Simulation summary

[r2SCAN+U] orthorhombic NiLiSbO4 (Imma): V/N = 11 Å³/atom
[r2SCAN] SrSn2O3 (Pnma): computed band gap = 1.1 eV
[r2SCAN+rVV10] monoclinic BiTlP2Se6 (P21/c): mass per unit volume = 5.91 g/cm^3, formation energy ΔEcp relative to the most competing phases = -21 meV/atom, energy of cohesion = 3.13 eV per atom
[r2SCAN] monoclinic SmKGeSe4 (P21): V/N = 30 Å³/atom [expt.: volume 28.80 Å³/atom (298 K, diffraction)]
[r2SCAN+rVV10] SrRhBi2 (Immm), (103) surface: specific surface energy = 0.6 J m-2
[r2SCAN+rVV10] monoclinic SnZnSbAs(11-1) surface (Cc): specific surface energy = 0.7 J m-2
[G0W0@r2SCAN (with r2SCAN's spin-orbit coupling added)] Cd4Te2SeS (I-4): computed Eg^dir (G0W0+SOC) = 1.59 eV, computed energy difference between the lowest direct and fundamental quasiparticle gaps (G₀W₀ including spin–orbit coupling) = 0.00 eV
[HSE06] α-GeTe (R3m): computed band gap = 0.7 eV [expt.: optical gap 0.5 eV]